Simulation summary

HSE06 predicts that the (100) surface plane of AlMn2Si in I4/mmm (5.6 Å thick layer) has a net magnetic moment of 1.7 μB/atom. r2SCAN predicts that Hf2MnRh in P4/mmm has a formation energy of -0.6 eV/atom. LDA gives the (100) surface plane of CdS in P4_2/mnm (10.6 Å thick layer) (remark: doubtful: it includes the strain energy of another functional's geometry) a surface energy of 0.4 J/m2. HSE06 predicts that P_Se in MgSe4SiTl2 in I-42m (site fraction 1/16) has a calculated widest gap near the Fermi level of 0.941 eV and a calculated gap between filled and empty levels of 0.000 eV. HSE12 predicts that K2Pd3Te4 in Fmmm has a calculated widest gap near the Fermi level of 1.196 eV and a calculated gap between filled and empty levels of 1.196 eV. PET-OMat-S (machine-learned potential) gives a neutral Al vacancy (next to 2 Ag and 10 Cu) in Ag2Cu7Al3 in Imm2 (36-atom cell, from the pure elements) a formation energy of 1.6 eV. HSE06 predicts that Vac_Co⁰ in CoGeTe in Pbca (calculated in a cell of 24 atoms) (remark: doubtful) has a net spin moment of the cell of 0.000 μB and a largest spin moment on one atom of 0.043 μB. r2SCAN+rVV10 predicts that Mo_Ni in hexagonal perovskite BaNiO3 (site fraction 1/6) has a substitution energy of -3.8 eV. LDA predicts that the (100) surface of ScGaAl in Pnma (9.9 Å film) has a work function of 2.9 eV. r2SCAN predicts that CaZn2Al2 in I4/mmm has a density of states within about 0.4 eV of the Fermi level of 0.322 states/eV per atom, a shear modulus (Hill average) of 45.37 GPa, a Young's modulus (Hill average) of 111.6 GPa, an elastic constant C11 of 129.7 GPa, an elastic constant C12 of 25.71 GPa and an elastic constant C13 of 47.86 GPa. HSE12s predicts that the (11-20) surface plane of CdMgTe5Zn3 in R3m (8.8 Å thick layer) has an electron affinity of 3.2 eV. LDA gives In2Se4Zn in P-42m a volume of 25 Å³/atom. In experiments on In2Se4Zn (I-4), the volume is 26.60 Å³/atom (diffraction). r2SCAN gives Vac_Sn⁰ in Cu2HgSe3SnTe in Cm (calculated in a cell of 32 atoms) a mean outward shift of the defect site's first shell of neighbours of -0.186 Å and a largest shift of a host atom of 0.416 Å. r2SCAN gives MgNa4Se6Si2 in C2 a lattice constant a of 7.651 Å, a lattice constant b of 11.86 Å and a lattice constant c of 7.052 Å. PBEsol predicts that Cu4Ge3SnSr2 in P-4m2 has a density of states within about 0.4 eV of the Fermi level of 0.400 states/eV per atom. TM gives H_i⁰ in Ge7Nb10 in P-31m (calculated in a cell of 34 atoms) a density of states within about 0.4 eV of the Fermi level of 0.507 states/eV per atom. r2SCAN gives the (100) surface plane of Cu2O in Cmcm (7.4 Å thick layer) a mean distance to the nearest neighbour of 1.838 Å, a distance between the film's outermost nuclei of 6.624 Å and a shortest distance between two atoms of 1.826 Å. optB88-vdW+U+SOC predicts that Cd_Al in Rh2O3(II)-type Al2O3 (site fraction 1/16) has a net spin moment of the cell of 0.998 μB, a largest spin moment on one atom of 0.174 μB and a largest orbital moment on one atom, in size of 0.009 μB. AM05 gives the (11-20) surface of LaYCu2Si2 in P-3m1 (4.1 Å film) (remark: doubtful: the cells may differ in a second way, such as a distortion that only some of them made, so their differences needn't come from the stated change) a density of states within about 0.2 eV of the Fermi level of 0.494 states/eV per atom. HISS+SOC predicts that a 2D form of AlGaSe3 in Cmc2_1 (2-layer) has an ionization energy of 6.9 eV. HISS predicts that the (110) surface plane of HfMgPt2Sb2 in I-42d (6.7 Å thick layer) has an electron affinity of 4.3 eV. LDA gives a (010) thin film of NiPt3W (about 14 Å thick, orientation given in the ordered crystal's axes, with gold in place of the outermost platinum) a work function of 5.2 eV. SevenNet-l3i5 (machine-learned potential) gives Ga2Rh3V in P4/mmm a bulk modulus of 198 GPa. GW (G0W0@PBEsol) predicts that a vanadium substitutional on Ta in Ca2O7Ta2 in C2/m (site fraction 1/6) has a calculated widest gap near the Fermi level of 6.223 eV and a calculated gap between filled and empty levels of 6.223 eV. PBEsol gives the (100) surface plane of Ga5Mn2 in P4/mbm (4.3 Å thick layer) a surface energy of 1.4 J/m2. PET-OMAD-S (machine-learned potential) predicts that Pd_Au in Al2AuZr in P4/mmm (site fraction 1/8) has a substitution energy of -0.2 eV. PBEsol gives a 2D form of ordered HfS1.5Se0.5 an ionization energy of 5.9 eV. r2SCAN predicts that Ge_Mn⁰ (next to 3 Al, 2 Ge and 7 Mn) in AlGeMn4 in Pmc2_1 (calculated in a cell of 24 atoms) has a mean outward shift of the defect site's first shell of neighbours of 0.011 Å and a largest shift of a host atom of 0.241 Å. r2SCAN predicts that the (11-20) surface of Ir2CoZn in R3m (8.1 Å film) has a net magnetic moment of 0.7 μB/atom. HSE06 gives Li_Ni in Cs2Ni3S4 in P6_3/mmc (site fraction 1/12) (remark: doubtful) a net spin moment of the cell of 0.500 μB and a largest spin moment on one atom of 0.137 μB. HSE06+D3(BJ) gives Ti_In in Bi2Te3-type In2Te3 (site fraction 1/14) a substitution energy of -1.0 eV. PBEsol predicts that BiBr6CdCs in P312 has a volume of 41 Å³/atom.